Simulation summary

With r²SCAN+D3(BJ), we obtain for CdI2-type hafnium diselenide an average volume per atom of 25.1 Å³ per atom.

With rVV10, we obtain for rock-salt zirconium mononitride an average volume per atom of 12.4 Å³ per atom. In the lab, it shows a volume of 11.99 Å³/atom (diffraction).

Calculations on Mg3Au2In (P4/mmm) with r²SCAN+SOC yield an average volume per atom of 19.0 Å³ per atom.

With r²SCAN+D3(BJ)-ATM, we obtain for AlB2P3 (P3m1) (under 12 GPa) an average volume per atom of 13.2 Å³ per atom.

Calculations on ordered Mg0.5Cd0.5Se (Cm) with r2SCAN yield an average volume per atom of 27.5 Å³ per atom.

With PET-OMat-S (machine-learned potential), we obtain for WP (tungsten phosphide) (I41md) an average volume per atom of 14.7 Å³ per atom. When WP (Pnma) is measured, the volume is 14.39 Å³/atom (diffraction).

Calculations on low-pressure magnesium boron nitride (-0.8% (10-10) biaxial strain) with PBEsol yield an average volume per atom of 12.3 Å³ per atom. In the lab, unstrained Mg3BN3 (P63/mmc) shows a volume of 12.46 Å³/atom (diffraction).

With rVV10, we obtain for Sn2PtS3Se3 (Cm) an average volume per atom of 23.7 Å³ per atom.

Calculations on ordered Ga0.5Al0.5P (R3m) (under 3 GPa) with PBEsol yield an average volume per atom of 19.6 Å³ per atom.

Calculations on TiAlC2 (P-6m2) with PET-OMat-S (machine-learned potential) yield an average volume per atom of 11.8 Å³ per atom.

With r2SCAN, we obtain for β-cristobalite silicon dioxide (I-42d) an average volume per atom of 15.0 Å³ per atom. As measured, SiO2 (P3121) has a volume of 12.58 Å³/atom (diffraction).

Calculations on Cu2GeS2Te (Imm2) (+2% uniaxial strain along [010]) with PBEsol+D3(BJ) yield an average volume per atom of 20.3 Å³ per atom.